Simulation summary

(11-20) Br$_{6}$Hg$_{2}$KNa surface (R-3), 3.6 Å slab; DFT (PBEsol); ionization energy: 6.47 eV
Hf$_{3}$Lu$_{4}$O$_{12}$ (P-1); r²SCAN+D3(BJ)-ATM; volume: 12.6 Å³/atom
CrB-type YSi (Cmcm); HISS; density of states within about 0.4 eV of the Fermi level: 0.395 states/eV per atom
(001) Hf$_{4}$S surface (P2/c), 11.4 Å slab; DFT-LDA; work function: 3.48 eV
orthorhombic La2CoO4 (Cmce); r2SCAN meta-GGA; volume: 13.7 Å³/atom; vs measured: volume 13.50 Å³/atom (diffraction)
(110) GaNi$_{2}$SbZr$_{2}$ surface (I-42d), 4.2 Å slab; DFT-LDA; electron affinity: 4.00 eV
CaMg$_{8}$Y$_{3}$ (P3m1), La substitutional on Y (next to 3 Ca, 12 Mg and 1 Y), 1 of 9 replaced; optB88-vdW (remark: doubtful: it includes the strain energy of another functional's geometry); substitution energy: -0.10 eV
Au$_{3}$PdZr$_{2}$ (P4mm), Li substitutional on Pd, 1 of 4 replaced; HSE06 hybrid DFT; substitution energy: 1.63 eV
O$_{4}$Sr$_{2}$Tc, slab model of the (001) surface, ~13 Å thick, outermost Sr replaced by Ca; r2SCAN meta-GGA; work function: 2.77 eV
K2CdO2 (Pbcn), (010) surface, 6.1 Å film; HISS (remark: doubtful: the cells may differ in a second way, such as a distortion that only some of them made, so their differences needn't come from the stated change); computed band gap: 2.07 eV
Pb$_{8}$Ru (P-62m); DFT (PBEsol); bulk modulus: 49 GPa
Al$_{3}$Ga$_{7}$ (C2/m); r²SCAN+D4; density of states within about 0.2 eV of the Fermi level: 0.341 states/eV per atom